Calculated properties

formula	symmetry	system	theory	remark	electron band mass [mₑ]	lab value
B2CS	R3m, rhombohedral	-	DFT (PBEsol)	-	0.35	-
spinel cadmium thioindate	-	-	DFT (PBEsol)	-	0.11	electron mass 0.19 m_e (single crystal, density-of-states mass from Seebeck and Hall measurements)
zinc-blende gallium monoarsenide	-	-1.2% biaxial strain in the (110) plane	DFT (PBE)	doubtful: the gap is so narrow that the bands may be inverted	0.02	unstrained GaAs (zinc blende, F-43m): electron mass 0.067 m_e (0 K)
Al2PAs	Pmn21	-	rev-vdW-DF2	doubtful	0.34	-